Simulation summary

[r2SCAN] GaAl3P3Bi [R3m]: average volume per atom = 23.0 Å³ per atom
[BEEF-vdW] MnMo [P4/nmm] (remark: not the ground state): average volume per atom = 13.8 Å³ per atom
[MACE-MPA-0 (machine-learned potential)] Sc5CsS8 [C2/m]: average volume per atom = 23.4 Å³ per atom
[PBEsol] Sr4PBiS [I4mm]: average volume per atom = 34.3 Å³ per atom
[MS-B86bl] Hg2ZnSSe2 [P3m1]: average volume per atom = 21.3 Å³ per atom
[PBEsol] CuUKS3 [Cmcm]: average volume per atom = 22.6 Å³ per atom [experimental value: volume = 23.66 Å³/atom (293 K, diffraction)]
[r2SCAN] MgCd2HgS4 [I-42m], -0.8% uniaxial strain along [100]: average volume per atom = 24.8 Å³ per atom
[SevenNet-0 (machine-learned potential)] ordered TiGe0.5Si0.5O4 [I-4]: average volume per atom = 9.4 Å³ per atom
[r2SCAN] GaSr3 [P4/mmm]: average volume per atom = 41.8 Å³ per atom
[r2SCAN] TaMg2N3 [C2/c], -0.75% [010] uniaxial strain: average volume per atom = 12.2 Å³ per atom
[vdW-DF2] Ga2In5PSb6 [R3m], (0001) in-plane biaxial strain of -1%: average volume per atom = 35.8 Å³ per atom
[PBEsol] ordered Al0.6Ga0.4P0.4As0.6 [Cm]: average volume per atom = 21.8 Å³ per atom
[PET-OMAD-S (machine-learned potential)] Pt4YCa3 [I4/mmm], +1.5% [001] uniaxial strain: average volume per atom = 20.3 Å³ per atom
[PBEsol] Rh2NpSi2 [I4/mmm]: average volume per atom = 15.9 Å³ per atom
[PBEsol] Ga2Ru3Mo3 [R3m]: average volume per atom = 14.2 Å³ per atom
[r2SCAN] W2Si [P-31m]: average volume per atom = 17.7 Å³ per atom
[PET-MAD-S 1.6 (machine-learned potential)] ordered Hf0.5Ti0.5PdNiAl [Pmn2_1], (001) in-plane biaxial strain of +1%: average volume per atom = 14.6 Å³ per atom
[PET-MAD-S 1.6 (machine-learned potential)] AgPtF6 [R-3], under 8 GPa: average volume per atom = 11.9 Å³ per atom
[PBEsol] SnHg5Se4Te2 [Pmm2]: average volume per atom = 25.3 Å³ per atom
[r²SCAN+SOC] ordered Mg0.5Zn0.5LaGe [Immm]: average volume per atom = 24.2 Å³ per atom
[PBEsol] Sr2NiWO6 [I4/m]: average volume per atom = 12.0 Å³ per atom [experimental value: volume = 12.22 Å³/atom (diffraction)]
[SevenNet-l3i5 (machine-learned potential)] Ba3OS2 [P-3m1], P3m1-ordered, unlike-pair fraction 17%: average volume per atom = 29.2 Å³ per atom
[PBEsol] Cu2CeLa3O8 [Amm2]: average volume per atom = 13.6 Å³ per atom
[BLYP] GaHg2AuS4 [I-42m]: average volume per atom = 26.2 Å³ per atom
[r2SCAN] MoZnPb2O6 [I4/m]: average volume per atom = 12.7 Å³ per atom
[r2SCAN] neptunium(IV) bromide [I4_1/amd]: average volume per atom = 31.8 Å³ per atom
[r2SCAN] InAu6Cr [P4/mmm], antiferromagnetic order between adjacent (110) planes: average volume per atom = 17.8 Å³ per atom
[r2SCAN] Mg2SnSiN4 [I-42m]: average volume per atom = 12.1 Å³ per atom
[r²SCAN+D3(BJ)] C14H18Ag2Cl4P2 [C2/m]: average volume per atom = 12.3 Å³ per atom
[MACE-MPA-0 (machine-learned potential)] Ni2CoSe4 [C2/m], (010) in-plane biaxial strain of -0.5%: average volume per atom = 16.5 Å³ per atom
[rVV10] C2H7ClN4O5 [P2_1/c], under 2 GPa: average volume per atom = 8.7 Å³ per atom
[HSE06+D3] 1T-HfSe2 [P-3m1]: average volume per atom = 25.5 Å³ per atom